Calculated properties

CdSnAs2 in Amm2 by SG4 → electronic density of states near the Fermi level (within about 0.4 eV) 0.208 states/eV per atom
La₃Y₂AlO₉ in P3m1 by DFT-HSE06 → theoretical smallest valence-to-conduction band gap at the same k-point 3.991 eV
Al6N2P3Sb in Pm by MACE-MPA-0 (machine-learned potential) → volume per atom 18 Å3/atom
CoNi₂Cu₂Al₅ in P4mm by DFT-r2SCAN → a-axis lattice constant 2.914 Å, cell length c 14.30 Å, theoretical density 5.998 g cm⁻³, ⟨dNN⟩ 2.489 Å
potassium tetratitanate in C2/m, under uniaxial strain of -1.2% in the [010] direction by DFT-HSE06 → theoretical energy band gap 5.0 eV; vs measured: unstrained K2Ti4O9 (C2/m): band gap = 3.54 eV (optical absorption edge)
VRu₈ in I4/mmm by PET-OMat-S (machine-learned potential) (remark: without LO-TO splitting) → highest phonon wavenumber at q = 0 (without LO–TO splitting) 222 cm^-1
Ba₆Ni₅O₁₅ in R32, -1% (10-10) biaxial strain by DFT-PBEsol → total magnetic moment per atom 0.1 μB per atom
PdCu₂Si in I-4m2 by DFT-r2SCAN (remark: doubtful) → Fermi velocity averaged over the Fermi surface 7.850 10⁵ m/s
C₆F₄Br₂ in P2₁/c by DD-r²SCANH → theoretical smallest valence-to-conduction band gap at the same k-point 6.238 eV
CdBe₇S₅Se₃ in P3m1 by r²SCAN+rVV10 → theoretical smallest valence-to-conduction band gap at the same k-point 2.327 eV
SrTaB4 in P6/mmm by DFT-PBEsol → electronic density of states near the Fermi level (within about 0.2 eV) 0.269 states/eV per atom
PuSi in Pm-3m by HISS → total magnetic moment per atom 2.3 μB per atom; vs measured: PuSi (Pnma): saturation moment per atom = 0.165 μB (saturation magnetisation)
PdPb₄ in Ccce by MACE-MPA-0 (machine-learned potential) → enthalpy of formation -0.1 eV atom⁻¹
La2Ag2ZnCd in P-3m1 by MACE-MPA-0 (machine-learned potential) → c44 21.01 GPa, Hill-averaged Poisson ratio 0.320, speed of sound (longitudinal, polycrystalline) 3.253 km/s, polycrystalline transverse sound velocity 1.673 km/s, θD from the mean sound velocity 190.5 K
Mg₄Li₃Ge in R-3m by DFT-r2SCAN → enthalpy of formation -0.1 eV atom⁻¹
Pb3Sn2S3Te2 in R3m by DFT-HSE06 → theoretical energy band gap 0.5 eV
VRuFePt in Pmmm by AM05 (remark: doubtful) → theoretical energy band gap 0.0 eV
germyl chloride in Cmc2₁ by HSE12 → theoretical energy band gap 6.5 eV
R-niobia, under uniaxial strain of +1.2% in the [001] direction by DFT-HSE06 → volume per atom 14 Å3/atom; vs measured: unstrained Nb2O5 (C2/m): volume = 14.64 Å³/atom (diffraction)
Nb₄Ni₃Rh₅ in Pm by DFT-PBEsol → volume per atom 14 Å3/atom
NaInGeS₄ in I-4 by DFT-HSE06 → theoretical smallest valence-to-conduction band gap at the same k-point 3.691 eV
YAu2Al in Fm-3m by TM (remark: doubtful) → Fermi velocity averaged over the Fermi surface 7.887 10⁵ m/s
Ti2Si2O7 in C2/m, +1.5% uniaxial strain along [010] by MS-B86bl → total magnetic moment per atom 0.2 μB per atom
Ni3Sn2Bi in Cmcm by BEEF-vdW → enthalpy of formation -0.1 eV atom⁻¹